{"formula": "RuNbO4", "sg": "Cmmm", "xc": "PBEsol", "density [g/cm³]": 6.471, "lattice constant a [Å]": 6.497, "lattice constant b [Å]": 6.595, "lattice constant c [Å]": 3.090}
{"formula": "β-silicon nitride", "sg": "P63/m", "xc": "PET-OMAD-S (machine-learned potential)", "energy relative to the I-43d structure [meV/atom]": -80.62}
{"formula": "In3GaPAs3", "sg": "Pmm2", "xc": "r2SCAN", "remark": "without LO-TO splitting", "highest zone-center phonon frequency [cm-1]": 321}
{"formula": "theta-alumina", "case": "-3% biaxial strain in the (001) plane, other dimensions held", "xc": "HSE06@PBE", "theoretical smallest direct gap [eV]": 7.396, "measured": "unstrained Al2O3 (R-3c): band gap = 8.8 eV"}